Simulation summary

Within DFT (LDA), TiCu (space group R-3m) is found to have a ΔE_f of 0.1 eV per atom. Experimentally, TiCu (P4/nmm) has a formation enthalpy of -0.0995 eV/atom (powder, high-temperature calorimetry).

Within DFT-PBE, ordered W0.5Mo0.5O3 (space group Pmma, orthorhombic) is found to have a ΔE_f of -2.1 eV per atom.

GeIrPtSi (space group Pmn21, orthorhombic) was studied in DFT (LDA) (remark: doubtful: it includes the strain energy of another functional's geometry), where its ΔE_f equals -0.6 eV per atom.

Pr2Fe12P7 (space group P-6) was studied in DFT-PBE, where its ΔE_f equals -0.7 eV per atom.

Cu3In2Li (space group P-6m2, hexagonal) was studied in PW91 (remark: doubtful: it includes the strain energy of another functional's geometry), where its ΔE_f equals 0.0 eV per atom.

Within SevenNet-l3i5 (machine-learned potential), ordered Ge0.5Si0.5C (space group P3m1, trigonal) is found to have a ΔE_f of 0.1 eV per atom.

Within PBE+U, CrLa2O7Ti (space group Cmc21, orthorhombic) is found to have a ΔE_f of -3.3 eV per atom.

Within DFT-PBE, AlGa2InO6 (space group R3, rhombohedral) is found to have a ΔE_f of -2.0 eV per atom.

Zr2W3N5 (space group I4/mmm) was studied in PET-OMat-S (machine-learned potential), where its ΔE_f equals -0.6 eV per atom.

Within SevenNet-l3i5 (machine-learned potential), GaSbTe3 (space group Immm, orthorhombic) is found to have a ΔE_f of -0.1 eV per atom.

Within MACE-MPA-0+D3(BJ) (machine-learned potential), In6SSe5 (space group Cm, monoclinic) is found to have a ΔE_f of -0.5 eV per atom.

Au4BaBi4Hf2Sr (space group R3m, rhombohedral) was studied in DFT-PBEsol, where its ΔE_f equals -0.4 eV per atom.